Calculated properties

When epsilon-InSe (under biaxial strain of -1.2% in the (0001) plane) is calculated with HSE06+D3(BJ), the calculated E_gap is 1.4 eV. Experiment gives unstrained InSe (P-6m2) a band gap of 1.31 eV (4 K, near-band-edge photoluminescence peak).